Simulation summary

PBEsol+SOC run on VMo2TaSe8 [P3m1] finished: magnetic moment = 0.1 μB/atom
PBEsol+U run on FeTaNbO6 [Cm], spins parallel finished: magnetic moment = 0.4 μB/atom
HSE run on Zn2CrS4 [Ama2] finished: magnetic moment = 0.3 μB/atom
r²SCAN run on Mn2FePtNi8 [Cm], -1.6% biaxial strain in the (100) plane finished: magnetic moment = 1.3 μB/atom
r²SCAN run on honeycomb layered Na3SbCo2O6, spins up-up-down finished: magnetic moment = 0.2 μB/atom
MS-PBEl run on Heusler MnCo2Ge, -3% biaxial strain in the (001) plane finished: magnetic moment = 1.2 μB/atom [experiment: unstrained MnCo2Ge (Fm-3m): saturation moment per atom 1.267 μB (5 K, SQUID magnetometry)]
rMS-RPBEl run on post-perovskite Fe2O3 [Cmcm] finished: magnetic moment = 1.9 μB/atom [experiment: Fe2O3 (γ (maghemite)): saturation moment per atom 0.478 μB (0 K)]
r²SCAN run on Ag3Mn3VS8 [R-3m], -0.75% biaxial strain in the (0001) plane finished: magnetic moment = 0.9 μB/atom
r²SCAN run on Mn2Li5Ga [Pbam], on the lattice of Mn2Ag5Ga finished: magnetic moment = 0.0 μB/atom
DFT-LDA run on Ca2IrAlO6 [C2/m] finished: magnetic moment = 0.0 μB/atom
r²SCAN run on ZrRuCoGe [P-43m] finished: magnetic moment = 0.3 μB/atom
r²SCAN run on WCo4Pd4 [Cm] finished: magnetic moment = 0.7 μB/atom
BEEF-vdW run on TiVPtS6 [Cm], -3% biaxial strain in the (010) plane, other dimensions held finished: magnetic moment = 0.1 μB/atom
LDA+SOC run on MnPd4CuGa2 [P4/mmm], at 6 GPa finished: magnetic moment = 0.0 μB/atom
HSE run on Fe3CoPdMn [P3m1] finished: magnetic moment = 2.6 μB/atom
DFT-LDA run on RuCoAl [Cmcm] finished: magnetic moment = 0.6 μB/atom
r²SCAN run on MnGaAl3 [Imma], +1.5% biaxial strain in the (001) plane finished: magnetic moment = 0.3 μB/atom
GGA-PBEsol run on Pd3Ni3Cd2 [Pmmm] finished: magnetic moment = 0.2 μB/atom
HSEsol run on CrMoB4 [P6/mmm] finished: magnetic moment = 0.4 μB/atom
r²SCAN run on Fe3PdNi12 [P4/mmm], +1.5% shear strain between [001] and [110] finished: magnetic moment = 1.1 μB/atom
GGA-PBEsol run on GdInSe2 [R-3m] finished: magnetic moment = 1.7 μB/atom
r2SCAN+rVV10 run on Ca2CoO2Cl2 [I4/mmm] finished: magnetic moment = 0.4 μB/atom
BEEF-vdW run on NiCrSb2 [P63/mmc] (remark: not the ground state) finished: magnetic moment = 0.9 μB/atom
r²SCAN run on Fe3SiO [Cmcm] finished: magnetic moment = 1.7 μB/atom